DFT results

compound & symmetry & system & theory & computed energy band gap [eV] & expt. \\
\hline
cubic MnCo$_{2}$Sn & Fm-3m, cubic & sheared by +2.25% between the [110] and [001] axes & PBEsol+DMFT & 0.00 & - \\
orthorhombic ruthenium dioxide (RuO$_{2}$) & Pnnm, orthorhombic & at the lattice parameters of RuN$_{2}$ & PBEsol & 0.00 & unstrained RuO2 (P42/mnm): band gap 0 eV (a metal, no gap) \\
silver (Ag) & - & +3% biaxial strain parallel to (111) & HSE06 & 0.00 & unstrained Ag (Fm-3m): band gap 0 eV (a metal, no gap) \\
tetragonal MgAg$_{2}$Zn & P4/mmm, tetragonal & - & PBEsol & 0.00 & - \\
tetragonal In$_{3}$IrAu$_{2}$ & P4/mmm, tetragonal & at the lattice parameters of Mg$_{3}$IrAu$_{2}$ & HSE06 & 0.00 & - \\
V4Nb3 & I4/mmm & - & HSE06 & 0.00 & - \\
trigonal SiSn & P3m1, trigonal & -1.2% biaxial strain parallel to (10-10) & OFR2 & 0.00 & - \\
Nb3Au & Pm-3n & - & BEEF-vdW & 0.00 & band gap 0 eV (A15, a metal, no gap) \\
monoclinic TaPt$_{5}$ & C2/m, monoclinic & +3% biaxial strain parallel to (001) & rVV10 & 0.00 & - \\
tetragonal zinc oxide (ZnO) & P4$_{2}$/mnm, tetragonal & under uniaxial strain of +2.4% in the [001] direction, other dimensions fixed & PBEsol & 0.75 & unstrained ZnO (P63mc): band gap 3.24 eV (powder, diffuse reflectance) \\
Cu2GaSi & P4/mmm & - & SCAN+rVV10 & 0.00 & - \\
Ba5V4O15 & P-3m1 & - & HSE06 & 2.65 & - \\